DFT results

Cu2AgPS4 [I-42m, no. 121], Hg_Cu center, 1 out of 8 / r²SCAN / substitution energy: 2.12 eV
Ti4CrAlN2 [P-6m2] / PET-OMat-S (machine-learned potential) / volume: 12.9 Å³ per atom
strontium metasilicate (SrSiO3) [Pna21, no. 33] / r²SCAN / volume: 17.1 Å³ per atom [expt.: SrSiO3 (C2/c): volume = 14.87 Å³/atom (293 K, diffraction)]
rubidium cobalt nickel sulfide Rb2Co2NiS4 [Fmmm, no. 69], V_Co⁰ center, 36 atoms per supercell / r²SCAN+rVV10 / net spin moment of the cell: 9 μB / largest spin moment on one atom: 1.394 μB
intermetallic AgCuNiSn [R-3m, no. 166] / GGA-PBEsol / density of states within about 0.2 eV of the Fermi level: 0.421 states/eV per atom / shear modulus (Hill average): 27.84 GPa / Young's modulus (Hill average): 78.31 GPa / elastic constant C11: 210.3 GPa / elastic constant C12: 115.2 GPa / elastic constant C13: 93.00 GPa
chalcopyrite copper indium selenide, Y_In center, 1 out of 8 / GGA-PBEsol / calculated gap between filled and empty levels: 0.000 eV
NaCl-type cerium monoxide / r²SCAN+D3(BJ)+SOC / density of states within about 0.4 eV of the Fermi level: 1.833 states/eV per atom
Hg3SSe2 [Cmc21, no. 36] / r²SCAN / bulk modulus: 52 GPa
titanium tantalum carbide Ti2Ta2C3 [C2/m, no. 12], (001) slab, film thickness 5.2 Å / r²SCAN+SOC / density of states within about 0.2 eV of the Fermi level: 0.659 states/eV per atom
lithium platinum bromide Li2PtBr6 [P-31m, no. 162] / r²SCAN+D3(BJ) / formation energy: -1.18 eV per atom
Ga2In6P3As5 [P1, no. 1], V_In⁰ center (site 5 of 6), 32 atoms per supercell / GGA-PBEsol / calculated gap between filled and empty levels: 0.000 eV
Sc2Te3 [C2/m], (010) surface, 6.1 Å film / r²SCAN / electron affinity: 4.14 eV
hafnium titanium niobium silicide HfTiNbSi6 [Cm, no. 8], V_Si⁰ center (next to 1 Nb, 5 Si and 4 Ti), 36 atoms per supercell / GGA-PBEsol / density of states within about 0.4 eV of the Fermi level: 0.589 states/eV per atom
Co2Ni7, (11-20) film, about 8 Å thick ({211} on the underlying cubic axes), with Cu for the outermost Ni / HSE (remark: doubtful) / work function: 4.28 eV
MnLiNaI2Br2 [C2, no. 5] / r²SCAN / volume: 33.8 Å³ per atom
niobium selenide Nb3Se [Pm-3n, no. 223] / GGA-PBEsol / density of states within about 0.4 eV of the Fermi level: 0.553 states/eV per atom